Calculations on orthorhombic Hf₂TaNbN₄ (space group Pmm2) with SevenNet-0 (machine-learned potential) yield a volume per atom of 11.3 Å^3/atom.
Experimentally, BN (hexagonal (layered), P63/mmc) has a smallest direct gap of 6.42 eV (film, 300 K, photocurrent excitation spectroscopy). With GW (G0W0 from PBE), we obtain for w-BN (space group P63mc) (-2.4% uniaxial strain along [11-20], other dimensions held) a theoretical Eg^dir of 10.20 eV.
With PBE0@PBE, we obtain for trigonal InAl₃N₄ (space group P3m1) (5 GPa) a theoretical bandgap of 3.34 eV.
With GGA-PBEsol, we obtain for orthorhombic W₂CrMoO₁₂ (space group Imm2) (8 GPa) a theoretical bandgap of 0.20 eV.
With WC, we obtain for trigonal Ag₂CuSn (space group P3m1) (10 GPa) (remark: doubtful) a mean carrier speed at the Fermi energy of 9.947 10⁵ m/s.
With GGA-PBE, we obtain for tetragonal Cs₂PbSnBr₆ (space group P4/mmm) (+1.2% uniaxial strain parallel to [100]) a unit-cell parameter c of 11.89 Å, a density of 4.171 g/cc, a mean nearest-neighbor separation of 3.210 Å, a shortest Sn nearest-neighbour distance of 2.933 Å, a maximum distance from Sn to its first-shell neighbors of 3.015 Å and a mean transverse strain ε_trans of -0.164 %.
With PET-OMAD-S+D3(BJ) (machine-learned potential), we obtain for tetragonal InGa₂Sb₃ (space group I-4m2) (biaxial ε∥ = +2.4%, (100) plane) a strain energy per atom of 9.867 meV per atom and an average in-plane stress (tensile positive) of 2.185 GPa.
With PET-OMAD-S (machine-learned potential), we obtain for rhombohedral AlGa₃O₆ (space group R3) (biaxial ε∥ = +1%, (0001) plane) a strain energy per atom of 2.720 meV per atom and an average in-plane stress (tensile positive) of 4.469 GPa.
As measured, unstrained WB2 (P63/mmc) has a volume of 8.91 Å³/atom (diffraction). With GGA-PBE, we obtain for hP12-WB₂ (space group P6₃/mmc) (biaxial ε∥ = +0.5%, (10-10) plane) a volume per atom of 9.3 Å^3/atom.
Measurements on Tl2Ba2CuO6 (Cmce) find a volume of 15.87 Å³/atom (diffraction). With GGA-PBE, we obtain for tetragonal Tl₂Ba₂CuO₆ (space group I4/mmm) a volume per atom of 16.5 Å^3/atom.
With LDA, we obtain for monoclinic BaSrTe₂O₆ (space group Pm) (biaxial ε∥ = +1%, (001) plane) a volume per atom of 16.8 Å^3/atom.
Calculations on ScInSi2O7 (space group C2/c) with r2SCANh (remark: doubtful: it includes the strain energy of another functional's geometry) yield a total energy with respect to the C2-ordered phase of 0.008 meV per atom.